DFT results

compound, space group, system, functional, remark, ΔEf [eV atom⁻¹], expt.
NbTaLi2O6, #146, -, LDA, doubtful: it includes the strain energy of another functional's geometry, -2.96, -
GaSbTe3, #9, -, SevenNet-l3i5 (machine-learned potential), -, -0.16, -
CdSnO3 (cadmium metastannate), #62, -, MACE-MPA-0 (machine-learned potential), -, -1.56, -
InGaAsSb, #160, -, PBEsol, doubtful: it includes the strain energy of another functional's geometry, -0.09, -
CSi2O6, #5, -, LAK, doubtful: it includes the strain energy of another functional's geometry, -2.34, -
LiSbSe2, #8, -, PBE+D3, doubtful: it includes the strain energy of another functional's geometry, -0.66, -
magnesium metagermanate ilmenite, -, -, RPBE, doubtful: it includes the strain energy of another functional's geometry, -1.92, "MgGeO3 (phase not stated): formation enthalpy -1208.3 kJ/mol, or -2.5046 eV/atom (298 K)"
BaCaCd2Si2, Pmm2, -, RPBE, -, -0.31, -
In2FeLa, #65, -, revPBE, -, -0.14, -
SnKPBr2, #187, -, PW91, -, -0.78, -
Ni2NCl, #115, -, LDA, doubtful: it includes the strain energy of another functional's geometry, -0.09, -
Mg2SiO4 (magnesium orthosilicate), #164, starting from the P-3m1 structure, PBE+D4, doubtful: it includes the strain energy of another functional's geometry, -2.78, "Mg2SiO4 (forsterite, Pnma): formation enthalpy -2178.5 kJ/mol (298 K)"
SnMnIn2Te4, #121, -, PBE, doubtful: it includes the strain energy of another functional's geometry, -0.13, -
NaLiTa2O6, Pmm2, -, PBE, -, -2.66, -
Co2Sc, #227, -, PBE, -, -0.36, "formation enthalpy -97.49 kJ/mol (powder, direct synthesis calorimetry)"
NiMnGeO4, #74, -, PBE+U, -, -1.86, -
In3As2Sb, #8, -, PET-OMAD-S (machine-learned potential), -, -0.14, -
MgGeSi, #160, -, PET-OMAD-S (machine-learned potential), -, -0.04, -
CrBaO2, #123, -, PBE, -, -2.04, -
Ru2TaTi, #123, -, PET-MAD-S 1.6 (machine-learned potential), -, -0.62, -
ZnHg2MgSe4, #5, -, PBEsol, -, -0.55, -
AlGaO3, #8, -, PBE+D3, doubtful: it includes the strain energy of another functional's geometry, -2.42, -
LaSb3O8, #8, -, WC, doubtful: it includes the strain energy of another functional's geometry, -1.80, -
PtTiS4, #10, -, vdW-DF-cx, doubtful: it includes the strain energy of another functional's geometry, -1.09, -
MnCuPO4, #63, -, PBE+U, -, -2.10, -
SnTi2SrO6, #225, -, SevenNet-l3i5 (machine-learned potential), -, -2.66, -
AlB4N4P, Cm, -, SevenNet-l3i5 (machine-learned potential), doubtful: it includes the strain energy of another functional's geometry, -0.72, -
PbSi5C3Ge3, #156, -, PET-OMAD-S (machine-learned potential), -, 0.45, -
LaCaBi, I4/mmm, -, PBEsol, -, -0.78, -
ZnCaSeTe, #160, -, PBEsol, -, -1.00, -
GaKOSe, #25, -, SCAN, doubtful: it includes the strain energy of another functional's geometry, -1.26, -
Sn2ZrNbO8, #115, -, optB88-vdW, doubtful: it includes the strain energy of another functional's geometry, -2.55, -